ReSeTe, neutral Te-on-Se antisite (site 2 of 2) in a sheet, 36-atom cell by HSE12s+SOC (remark: doubtful) -> electron affinity 3.79 eV
(11-20)-oriented Mg2Ti4CN surface in P-3m1, no. 164, 4.6 Å film by hybrid DFT (HSE06) (remark: doubtful: it includes the strain energy of another functional's geometry) -> surface energy σ 2.07 J m-2
(10-10)-oriented La3PdSn3Ge2 surface in P-62m, no. 189, 6.6 Å film by PET-MAD-S 1.6 (machine-learned potential) -> surface energy σ 0.75 J m-2
(101)-oriented Zr4PdAg surface in P4/mmm, no. 123, 12.6 Å film by mBEEF -> work function φ 3.22 eV
Pt3Cu in R-3m, (11-20) surface, 5.4 Å film by DFT (r2SCAN) -> surface energy σ 2.18 J m-2
In3GaP4 in Pm, no. 6, arsenic substituting for phosphorus (site 3 of 4), 1 in 16 by hybrid DFT (HSE06) -> computed maximum bandgap in the neighbourhood of the Fermi energy 1.358 eV, computed E_gap (HOMO-LUMO) 1.358 eV; vs experimental value: In0.75Ga0.25P (P63mc): band gap 1.6 eV (nanostructure, 10 K, photoluminescence assigned to band-to-band emission)
PrPd2Si2 in I4/mmm by SCAN+rVV10 (remark: not the ground state) -> computed VBM–CBM gap 0.00 eV
Ta5Al3 in Cmmm, no. 65 by DFT (r2SCAN) -> cell parameter a 8.549 Å, unit-cell parameter b 8.701 Å, lattice parameter c 3.660 Å
perovskite CsCaH3 in Pm-3m, no. 221, neutral calcium vacancy defect, 40-atom cell, from the pure elements by DFT (r2SCAN) -> formation enthalpy 7.67 eV
Mg2LaAs2 in P-3m1, no. 164 by DFT (PBEsol) -> cell volume per atom 23.6 A^3/atom
(100)-oriented Cu2MnSiS4 surface in I-42m, no. 121, 5.3 Å film by WC -> largest local magnetic moment (spin contribution) 3.898 Bohr magnetons
Cu3Sc2InO6 in C2/m by LAK (remark: doubtful: it includes the strain energy of another functional's geometry) -> formation energy per atom -2.30 eV per atom
ScCo4Sb2 in P42/mnm, no. 136 by MACE-MPA-0 (machine-learned potential) -> cell volume per atom 15.2 A^3/atom
HfZrGe2O8 in Pm, neutral O vacancy (site 6 of 8), 24-atom cell, from the pure elements by MACE-MPA-0 (machine-learned potential) -> formation enthalpy 3.98 eV
Ru3Rh4Co7 in P3m1, no. 156 by DFT (PBEsol) -> cell parameter a 2.617 Å, lattice parameter c 28.55 Å
SrCuGe in P213, no. 198 by DFT (PBEsol) -> cell parameter a 6.473 Å, density 5.480 g/cm^3, average distance from each atom to its closest neighbor 2.636 Å, shortest nearest-neighbor distance 2.351 Å
TiNbWN3 in P3m1, no. 156, neutral niobium-on-titanium antisite defect, 24-atom cell, from the pure elements by DFT (r2SCAN) -> formation enthalpy 0.84 eV
Nb8Mo in I4/mmm, no. 139 by DFT (r2SCAN) -> cell parameter a 9.872 Å, lattice parameter c 3.273 Å, density 8.739 g/cm^3, average distance from each atom to its closest neighbor 2.818 Å, shortest nearest-neighbor distance 2.798 Å
InGa3As4 in Pm, no. 6, aluminum substituting for gallium (site 1 of 3), 1 in 12 by DFT (PBEsol) -> energy of substitution -0.26 eV
La2Cu2O5 in Pbam by HSE12s -> density of electronic states g(E) within roughly 0.4 eV on either side of the Fermi level 0.181 states/eV per atom
V2MoNi in P4/mmm, no. 123 by DFT (r2SCAN) -> density of electronic states g(E) within roughly 0.4 eV on either side of the Fermi level 1.169 states/eV per atom
B2 PdAl in Pm-3m, no. 221, gold substituting for palladium, 1 in 16 by hybrid DFT (HSE06) -> density of electronic states g(E) within roughly 0.4 eV on either side of the Fermi level 0.278 states/eV per atom
(110)-oriented β-PbO2 surface in P42/mnm, no. 136, 7.1 Å film by DFT (r2SCAN) -> computed VBM–CBM gap 0.66 eV; vs experimental value: bulk PbO2 (β, P42/mnm): optical gap 1.7 eV
Pd3Au4Cu in C2/m, no. 12 by r2SCAN+SOC -> density of electronic states g(E) within roughly 0.2 eV on either side of the Fermi level 0.370 states/eV per atom
Ti4V3C2N5 in P-1, neutral Ti vacancy (site 1 of 2), 28-atom cell, from the pure elements by DFT (PBEsol) -> formation enthalpy 4.09 eV
(110)-oriented FeCo2Ni surface in P4mm, no. 99, 5.2 Å film by BEEF-vdW -> density of electronic states g(E) within roughly 0.2 eV on either side of the Fermi level 1.046 states/eV per atom, spin polarisation of the electronic states near the Fermi level -75.63 %, largest local magnetic moment (spin contribution) 2.888 Bohr magnetons
NaLiBe2As2 in P-3m1 by DFT (PBEsol) -> cell volume per atom 16.7 A^3/atom
CaPd2Sb in Pnma, no. 62, lanthanum substituting for calcium, 1 in 8 by r2SCAN+SOC -> density of electronic states g(E) within roughly 0.4 eV on either side of the Fermi level 0.308 states/eV per atom
Ge3Si in I-42d, no. 122, neutral silicon self-interstitial, 64-atom cell, Ge-rich by PET-MAD-S 1.6 (machine-learned potential) -> formation enthalpy 3.96 eV
IrPTe in Pmn21, no. 31 by sX-LDA -> computed direct band gap 1.472 eV
(110)-oriented Sc2SbTe surface in P4/mmm, no. 123, 5.8 Å film by BEEF-vdW (remark: doubtful: it includes the strain energy of another functional's geometry) -> surface energy σ 0.40 J m-2
Heusler DyPd2Pb by hybrid DFT (HSE06) -> magnetization M 1.28 μB/atom